Computed values

Formula & Symmetry & Case & Theory & Remark & Ionisation energy [eV] & experiment \\
\hline
As1 In3 Sb2 & Imm2 & (100) surface plane, 9.2 Å thick film & DFT (PBE) & - & 4.68 & - \\
magnesium oxide (MgO) & Fm$\bar{3}$m & (110) surface plane, 19.3 Å thick film & r2SCAN meta-GGA & - & 4.83 & MgO (Fm-3m): ionisation energy = 6.7 eV (MIES) \\
ordered WS$_{1.5}$Se$_{0.5}$ & C2/m & sheet, thickness of 2 layers & optB88-vdW & - & 5.74 & - \\
Se1 Te1 W1 & R3m & sheet, 1-layer-thick film & PBE0@PBE & doubtful & 5.85 & - \\
ordered WS$_{0.5}$Se$_{1.5}$ & P2/m & sheet, 1-layer-thick film & rev-vdW-DF2 & doubtful & 5.18 & - \\
Pt2TeS3 & - & sheet & HSE06@PBE & - & 6.02 & - \\
tantalum vanadium oxide (TaVO$_5$) & P2$_1$/m & (010) surface plane, 9.3 Å thick film & r2SCAN meta-GGA & - & 6.66 & - \\
lautite (CuAsS) & Pnma & (010) surface plane, 5.6 Å thick film & DFT (PBEsol) & - & 4.95 & - \\
In2 N1 P1 & P3m1 & (11$\bar{2}$0) surface plane, 9.5 Å thick film & WC & - & 5.04 & - \\
ordered Sb$_2$S$_{1.5}$Te$_{1.5}$ & Cm & sheet, thickness of 3 layers & rev-vdW-DF2 & doubtful & 5.82 & - \\
rutile TiO2 & P42/mnm & (100) surface, 11.5 Å film & r2SCAN meta-GGA & - & 8.03 & TiO2 (P42/mnm): ionisation energy = 8.2 eV ((110) face) \\
Al1 As1 Ga2 Sb2 & Imm2 & (010) surface plane, 4.2 Å thick film & WC & - & 4.84 & - \\
NaBH4 & P42/nmc & (001) surface, 11.6 Å film & PBEsol+D3(BJ) & - & 6.63 & - \\
SiGe & Cm & (010) surface, 4.0 Å film, hydrogen-capped & DFT-LDA & - & 4.90 & - \\
wolframite-type ZnWO$_4$ & - & (001) surface plane, 9.9 Å thick film & HSE06@PBE & - & 9.05 & - \\
ordered InP$_{0.5}$As$_{0.5}$ & Pmn2$_1$ & (100) surface plane, 6.4 Å thick film & DFT (PBEsol) & - & 5.04 & - \\
β-Si$_3$N$_4$ & P6$_3$/m & (0001) surface plane, 7.3 Å thick film & vdW-DF-cx & - & 5.76 & - \\
Ba1 C1 Cl1 Hf1 & R3m & (11$\bar{2}$0) surface plane, 7.1 Å thick film & DFT (PBE) & - & 1.87 & - \\
ordered In$_{0.5}$Al$_{0.5}$N & Pmc2$_1$ & (010) surface plane, 11.6 Å thick film & DFT (PBE) & - & 5.08 & - \\
ordered Ga$_{0.5}$Al$_{0.5}$P & R3m & (11$\bar{2}$0) surface plane, 9.6 Å thick film & HSEsol & - & 6.03 & - \\
Na1 Sb1 Te2 & R$\bar{3}$m & (11$\bar{2}$0) surface plane, 8.7 Å thick film & PBE0@PBE & - & 5.20 & - \\
ordered In$_{0.4}$Ga$_{0.2}$Al$_{0.4}$P & R3m & (11$\bar{2}$0) surface plane, 6.0 Å thick film & LAK & - & 5.76 & - \\
ordered CdSe$_{0.5}$S$_{0.5}$ & Pmn2$_1$ & (100) surface plane, 4.3 Å thick film & r2SCAN meta-GGA & - & 6.11 & - \\
lutetium yttrium oxide (LuYO$_3$) & P3m1 & (11$\bar{2}$0) surface plane, 3.6 Å thick film & HSE06@PBE & - & 6.02 & - \\
antifluorite Li2Se & Fm-3m & (110) surface, 12.8 Å film & MS2 & - & 5.42 & - \\
zinc-blende CdS & F$\bar{4}$3m & (110) surface plane, 12.4 Å thick film & DFT (PBEsol) & - & 5.97 & CdS (phase not stated): ionisation energy = 6.7 eV (single crystal, (110) face, 1x1 surface) \\
Al1 Ga1 N1 P1 & R3m & (11$\bar{2}$0) surface plane, 8.6 Å thick film & DFT (PBEsol) & - & 4.70 & - \\
Al5InSb6 & P31m & (10-10) surface, 13.1 Å film & HSE06 hybrid DFT & - & 5.31 & - \\
ordered Sn$_{0.5}$Ge$_{0.5}$BrI & P2/m & sheet, thickness of 2 layers & rVV10 & - & 6.05 & - \\
intermetallic RbAu & Pm$\bar{3}$m & (110) surface plane, 11.9 Å thick film & RPBE & - & 3.44 & - \\
SnSi7 & Cmm2 & (010) surface, 9.5 Å film, hydrogen-capped & DFT (PBEsol) & - & 4.43 & - \\
potassium mercury oxide (K$_2$HgO$_2$) & I4/mmm & (100) surface plane, 3.9 Å thick film & DFT (PBEsol) & - & 2.80 & - \\